Rb3HgF5 in C2/c by r2SCAN+rVV10 -> volume 19.1 Å³/atom
BaFeNiAs2 in P4/nmm by r2SCAN meta-GGA -> volume 20.9 Å³/atom
Cs2TeOF4 in Cmcm by DFT (PBE) -> volume 24.1 Å³/atom; vs lab value: volume = 21.96 Å³/atom (diffraction)
LiOsB in Fdd2 by r2SCAN meta-GGA -> volume 12.0 Å³/atom
NaLiBe2F6 in C2/c by DFT (PBE) -> volume 10.6 Å³/atom
TiGeO4 in I41md by r2SCAN meta-GGA -> volume 9.9 Å³/atom
Cs2MoO4 in Fddd by DFT (PBE) -> volume 26.1 Å³/atom; vs lab value: Cs2MoO4 (Pnma): volume = 23.15 Å³/atom (diffraction)
NiZrS2 in P2/m by r2SCAN+rVV10 -> volume 16.8 Å³/atom
ZrVCo in Cmcm by r2SCAN meta-GGA -> volume 15.0 Å³/atom
K2YAuTe3 in P63/mmc by DFT (PBE) -> volume 35.2 Å³/atom
CaB2O4 in P21/c by HSE06 hybrid DFT -> volume 9.0 Å³/atom; vs lab value: CaB2O4 (Pccn): volume = 10.35 Å³/atom (diffraction)
LiSr2AlSn2 in Pmc21 by DFT (PBE) -> volume 27.9 Å³/atom
Nb2Mn3Fe in C2 by r2SCAN meta-GGA -> volume 14.2 Å³/atom
Na2NpF6 in P321 by r2SCAN+rVV10 -> volume 12.2 Å³/atom
RbNdZnTe3 in Cmcm by DFT (PBE) -> volume 37.5 Å³/atom
AgCrS2 in R-3m by r2SCAN meta-GGA -> volume 19.4 Å³/atom; vs lab value: AgCrS2 (R3m): volume = 18.11 Å³/atom (diffraction)
K2Mn2CrS4 in Ibam by r2SCAN+rVV10 -> volume 22.4 Å³/atom
LiBO2 in I-42d by DFT (PBE) -> volume 7.3 Å³/atom; vs lab value: LiBO2 (P21/c): volume = 9.26 Å³/atom (diffraction)
CaAlAcO4 in I4mm by r2SCAN meta-GGA -> volume 12.8 Å³/atom
double perovskite Ba2CdReO6 by r2SCAN meta-GGA -> volume 14.5 Å³/atom
Na2U3O10 in I4/mmm, non-spin-polarized by r2SCAN+U -> volume 14.3 Å³/atom
Rb2Tl2Se5 in C2/c by r2SCAN+rVV10 -> volume 34.7 Å³/atom
CaHfNi4Si4 in P4/mmm by r2SCAN meta-GGA -> volume 14.2 Å³/atom
KSiBS4 in I222 by r2SCAN meta-GGA -> volume 23.8 Å³/atom